Calculated properties

## ThSiSeS3 in C2
r2SCAN meta-GGA results
mean atomic volume: 25.0 Å3/atom

## Zr₃GeO₈ in I4̄2m, no. 121
r2SCAN meta-GGA results
mean atomic volume: 11.0 Å3/atom
measured: volume 10.91 Å³/atom (diffraction)

## RbYSiS₄ in P2₁, no. 4
r2SCAN meta-GGA results
mean atomic volume: 25.9 Å3/atom

## spinel trizirconium tetranitride
r2SCAN meta-GGA results
mean atomic volume: 13.6 Å3/atom
measured: Zr3N4 (I-43d): volume 10.94 Å³/atom (diffraction)

## ordered Ba₀.₅Sr₀.₅Ge in Pmmn, no. 59
r2SCAN meta-GGA results
mean atomic volume: 30.8 Å3/atom

## CuAlI4 in P-43n
r2SCAN+rVV10 results
mean atomic volume: 45.7 Å3/atom

## Be₄₉C₁₇N₁₀ in R3m, no. 160
r2SCAN meta-GGA results
mean atomic volume: 6.8 Å3/atom

## Ag₂CuPO₄ in P1, no. 1
HSE06 hybrid DFT results
mean atomic volume: 13.4 Å3/atom

## BeSnP₂ in P3̄m1, no. 164
r2SCAN+rVV10 results
mean atomic volume: 20.5 Å3/atom

## zinc orthosilicate in I4̄2d, no. 122
r2SCAN+rVV10 results
mean atomic volume: 11.2 Å3/atom
measured: Zn2SiO4 (R-3): volume 12.46 Å³/atom (diffraction)

## ilmenite-type calcium metastannate
B3LYP results
mean atomic volume: 13.7 Å3/atom
measured: volume 13.29 Å³/atom (diffraction)

## Al₃F₁₁ in C2/c, no. 15
r2SCAN meta-GGA results
mean atomic volume: 10.9 Å3/atom

## Mg₃GeN in Pm3̄m, no. 221
r2SCAN meta-GGA results
mean atomic volume: 15.2 Å3/atom

## Ba₆Mg₂₃ in Fm3̄m, no. 225
DFT (PBEsol) results
mean atomic volume: 29.4 Å3/atom

## CaMg₃Te₄ in R3̄m, no. 166
r2SCAN+rVV10 results
mean atomic volume: 27.4 Å3/atom

## Ca₄La₄IrPd₃₁Al₈ in Pmmm, no. 47
r2SCAN meta-GGA results
mean atomic volume: 16.6 Å3/atom

## AlZr₃Si₂Se₃ in Pmmn, no. 59
r2SCAN meta-GGA results
mean atomic volume: 18.9 Å3/atom

## Cs2Te in Pnma
r2SCAN+rVV10 results
mean atomic volume: 48.6 Å3/atom

## ordered PtGe₀.₅Si₀.₅ in P2₁/m, no. 11
DFT (PBEsol) results
mean atomic volume: 15.6 Å3/atom

## NaAg₇MnGa₇O₈S₈ in P1, no. 1
r2SCAN meta-GGA results
mean atomic volume: 18.2 Å3/atom

## Cs₂PbC₁₄Bi₆ in P1, no. 1
r2SCAN+rVV10 results
mean atomic volume: 23.1 Å3/atom

## Cs₂NaAlAs₂ in Ibam, no. 72
r2SCAN+rVV10 results
mean atomic volume: 30.3 Å3/atom

## Ba₂₄Ca₂₄Mg₂₃Si₃P₄₆ in Cm, no. 8, no spin
LAK results
mean atomic volume: 26.8 Å3/atom

## LiCuAl₂Se₄ in P222₁, no. 17
r2SCAN+rVV10 results
mean atomic volume: 22.0 Å3/atom

## Sc₃Zr₃Ni₂ in Pmc2₁, no. 26
r2SCAN meta-GGA results
mean atomic volume: 20.4 Å3/atom

## ScWC₂ in I4₁/amd, no. 141
r2SCAN meta-GGA results
mean atomic volume: 11.0 Å3/atom

## Li₄TlBiO₆ in C2, no. 5
r2SCAN meta-GGA results
mean atomic volume: 10.7 Å3/atom

## TaW₆Ir in P4/nmm, no. 129
r2SCAN meta-GGA results
mean atomic volume: 16.0 Å3/atom

## Li₂PbTeO₆ in R3̄, no. 148
r2SCAN+rVV10 results
mean atomic volume: 11.8 Å3/atom

## NaSc₂SnO₂ in P3̄m1, no. 164
r2SCAN meta-GGA results
mean atomic volume: 15.4 Å3/atom

## GeAsS₃F in C2/m, no. 12
HSE06+D3 results
mean atomic volume: 22.1 Å3/atom

## MgAl2S4 in Pnma
HSE06 hybrid DFT results
mean atomic volume: 19.2 Å3/atom
measured: volume 19.10 Å³/atom (diffraction)